- KTlPb2S3 [C2]: r2SCAN+rVV10 magnetization M 0.00 μB/atom
- monoclinic MnNaO2 [C2/m]: r2SCAN+U+rVV10 atomic volume 10.8 Å3/atom [lab value: MnNaO2 (Pmmn): volume = 10.84 Å³/atom (diffraction)]
- rhombohedral FeO3V [R-3]: r2SCAN+U ρ 5.07 g/cc, signed distance to the hull of all other phases (positive above) -2 meV atom⁻¹
- rhombohedral CuO4TlY2 [R-3m]: r2SCAN meta-GGA atomic volume 16.2 Å3/atom
- trigonal Cr3Li3S8V2 [P-3m1]: r2SCAN meta-GGA calculated E_gap 0.33 eV
- tetragonal BrCu2GaS2 [I-4m2]: r2SCAN+rVV10, quasi-harmonic to first order average linear CTE at 300 K (r2SCAN) 10.0 ppm/K, linear thermal expansivity α averaged from 300 K to 1000 K using the r2SCAN meta-GGA 10.8 ppm/K, mode-averaged Grüneisen parameter at 300 K calculated with the r²SCAN functional 1.12
- GdPd2Ga [Pnma]: r2SCAN meta-GGA G 34 GPa, Young's modulus 93 GPa
- triclinic As2Rb6Te7 [P-1]: r2SCAN+rVV10 formation enthalpy -0.82 eV/atom
- CsAsF6 [R-3m]: r2SCAN meta-GGA electronic contribution to the dielectric constant from r2SCAN 1.96
- orthorhombic Cl6CrMn2 [Pnnm]: r2SCAN+U maximum magnetic moment on an individual atom 4.45 μ_B, magnetization 0.00 T, energy of the lowest non-ferromagnetic order relative to the ferromagnetic state -23 meV per magnetic atom
- orthorhombic AgAuS [Pnma]: r2SCAN+rVV10 atomic volume 20.2 Å3/atom
- rhombohedral F6Rb3Sc [R-3]: r2SCAN meta-GGA ρ 3.55 g/cc, cohesive energy 4.70 eV/atom